Simulation summary

theta-aluminum(III) oxide, +4.5% uniaxial strain parallel to [010] | DFT (PBE) | theoretical lowest direct band-gap energy E_dir: 4.399 eV; vs experiment: unstrained Al2O3 (α, R-3c): band gap = 8.7 eV (single crystal)
ordered Hf₀.₅Zr₀.₅O₂ (Pmmn, no. 59) | HSE06@PBE | theoretical lowest direct band-gap energy E_dir: 6.236 eV
MgPbO₂ (P4/nmm, no. 129) | HSE06@PBE | theoretical lowest direct band-gap energy E_dir: 2.849 eV
MgZn₂S₃ (P3m1, no. 156) | PBE+D3(BJ) | theoretical lowest direct band-gap energy E_dir: 2.233 eV
Ca₃SiO (Imma, no. 74), -1% biaxial strain parallel to (001) | DFT (PBEsol) (remark: doubtful: the gap is so narrow that the bands may be crossed or inverted) | theoretical lowest direct band-gap energy E_dir: 0.040 eV; vs experiment: unstrained Ca3SiO (Imma): band gap = 0.87 eV (powder, diffuse reflectance)
Hg₁₁Ga₄P₄Cl₁₆ (C2/m, no. 12), +2% uniaxial strain parallel to [001] | DFT (PBEsol) | theoretical lowest direct band-gap energy E_dir: 2.557 eV
AlSb (aluminium antimonide) (F4̄3m, no. 216) | HSE06+SOC | theoretical lowest direct band-gap energy E_dir: 1.818 eV; vs experiment: smallest direct gap = 2.22 eV (zincblende, 298 K, electroreflectance)
Sr₃MgO₄ (P4/mmm, no. 123) | DFT (PBEsol) | theoretical lowest direct band-gap energy E_dir: 2.969 eV
cubic dipotassium hexabromoplatinate | GW (G₀W₀@PBEsol) | theoretical lowest direct band-gap energy E_dir: 3.070 eV
SnHfSSe₃, atomically thin sheet | HSE06 hybrid DFT | theoretical lowest direct band-gap energy E_dir: 1.300 eV
Li2SnMoO6 (R3) | LDA (VWN) | theoretical lowest direct band-gap energy E_dir: 2.310 eV
LiMgN (lithium magnesium nitride) (Pnma, no. 62) | PBE0@PBE | theoretical lowest direct band-gap energy E_dir: 4.132 eV; vs experiment: LiMgN (alloy, Fm-3m): band gap = 3.3 eV
Cs2AgSbCl6 double perovskite (Fm-3m), +1% biaxial strain in the (110) plane | HSE06@PBE | theoretical lowest direct band-gap energy E_dir: 3.275 eV
LuBiAl₂O₆ (P4/mmm, no. 123) | SCAN | theoretical lowest direct band-gap energy E_dir: 3.249 eV
BaCu₂O₂ (I4₁/amd, no. 141), -3% biaxial strain parallel to (100) | DFT (PBE) | theoretical lowest direct band-gap energy E_dir: 1.178 eV
SnSiO4 (Pmn21), +1.5% biaxial strain in the (100) plane | DFT (PBEsol) | theoretical lowest direct band-gap energy E_dir: 1.763 eV
ordered W₀.₂₅Mo₀.₇₅Se₁.₂₅Te₀.₇₅ (P3m1, no. 156) | rev-vdW-DF2 | theoretical lowest direct band-gap energy E_dir: 0.672 eV
Be₃CdO₄ (I4̄2m, no. 121) | r2SCAN+rVV10 | theoretical lowest direct band-gap energy E_dir: 3.742 eV
CSiO₄ (I4₁md, no. 109), -1.2% uniaxial strain parallel to [110] | PBEsol+D3 | theoretical lowest direct band-gap energy E_dir: 4.880 eV
Cs2PtBr6 (Fm-3m) | GW (G₀W₀@PBEsol) | theoretical lowest direct band-gap energy E_dir: 3.489 eV; vs experiment: optical gap = 1.88 eV (powder)
Al₅InTe₃Se₃, atomically thin sheet, biaxial strain ε∥ = +4% | HSE06@PBE | theoretical lowest direct band-gap energy E_dir: 1.961 eV
wurtzite boron nitride | PBE0 | theoretical lowest direct band-gap energy E_dir: 10.71 eV; vs experiment: BN (hexagonal (layered), P63/mmc): smallest direct gap = 6.42 eV (film, 300 K, photocurrent excitation spectroscopy)
GeZrO₄ (P4̄m2, no. 115) | HSE06@PBE | theoretical lowest direct band-gap energy E_dir: 2.571 eV
zinc-blende SiGe (F-43m) | HSE06 hybrid DFT | theoretical lowest direct band-gap energy E_dir: 2.277 eV